DFT results

Ag2Y (space group Fd-3m) by PBE → formation enthalpy -0.20 eV per atom [measured: Ag2Y (I4/mmm): formation enthalpy -79.8 kJ/mol (high-temperature direct synthesis calorimetry)]
GaIn2BN4 (space group Pm) by PET-OMat-S (machine-learned potential) → formation enthalpy -0.09 eV per atom
Li2Ag2Sn2Sb3As (space group Fmm2) by SevenNet-l3i5 (machine-learned potential) → formation enthalpy -0.19 eV per atom
ordered Ta0.4Nb0.6N (space group R-3m) by PET-OMat-S (machine-learned potential) → formation enthalpy -0.92 eV per atom
GaB5N3Sb3 (space group C2) by PET-MAD-S 1.6+D3(BJ) (machine-learned potential) → formation enthalpy 0.15 eV per atom
GeBiInSe4 (space group I-4m2) by PET-OMat-S (machine-learned potential) → formation enthalpy -0.25 eV per atom
TiTa2NbO8 (space group C2/m) by PBEsol (remark: doubtful: it includes the strain energy of another functional's geometry) → formation enthalpy -2.80 eV per atom
AgCuTa2S6 (space group Cmmm) by PET-MAD-S 1.6 (machine-learned potential) → formation enthalpy -0.50 eV per atom
TiNbN2 (space group I41/amd) by LDA (remark: doubtful: it includes the strain energy of another functional's geometry) → formation enthalpy -1.81 eV per atom
pyrite-type PdS2 (space group Pa-3) by r²SCAN+rVV10 (remark: doubtful: it includes the strain energy of another functional's geometry) → formation enthalpy -0.36 eV per atom [measured: PdS2 (Pbca): formation enthalpy -19.4 kcal/mol (298 K)]
Fe2CrMoO8 (space group C2/m) by PBE+U → formation enthalpy -1.81 eV per atom
CdBi2O6 (space group C2/m) by PBEsol → formation enthalpy -0.86 eV per atom
TiSiCSn (space group R3m) by PBE (remark: doubtful: it includes the strain energy of another functional's geometry) → formation enthalpy 0.28 eV per atom
ordered SnS0.5Se1.5 (space group P-3m1) by PET-OMAD-S (machine-learned potential) (remark: doubtful: it includes the strain energy of another functional's geometry) → formation enthalpy -0.16 eV per atom
HfO2 (space group P3121) by PBEsol (remark: doubtful: it includes the strain energy of another functional's geometry) → formation enthalpy -3.31 eV per atom [measured: HfO2 (monoclinic, P21/c): formation enthalpy -1144.7 kJ/mol (298 K)]
HfTaAlC (space group P-3m1) by PBEsol → formation enthalpy -0.65 eV per atom
Ru2PdNiSi4 (space group Pm) by SevenNet-0 (machine-learned potential) → formation enthalpy -0.60 eV per atom
CaMnSe3 (space group I4/m) by PBE (remark: not the ground state) → formation enthalpy -0.89 eV per atom
ZrTe2 (space group Cmc21) by LDA → formation enthalpy -0.93 eV per atom [measured: ZrTe2 (P-3m1): formation enthalpy -294.1 kJ/mol (powder, 298.15 K, fluorine combustion calorimetry)]
CoPtCu (space group P3m1) by PBE → formation enthalpy 0.02 eV per atom
Fe3PtB4 (space group Imm2) by PBE (remark: doubtful: it includes the strain energy of another functional's geometry) → formation enthalpy -0.18 eV per atom
InGaNAs (space group Cm) by PBE → formation enthalpy 0.08 eV per atom
TaSbO5 (space group Pm) by rSCAN (remark: doubtful: it includes the strain energy of another functional's geometry) → formation enthalpy -2.25 eV per atom
InAl2As2Sb (space group P3m1) by PBE → formation enthalpy -0.29 eV per atom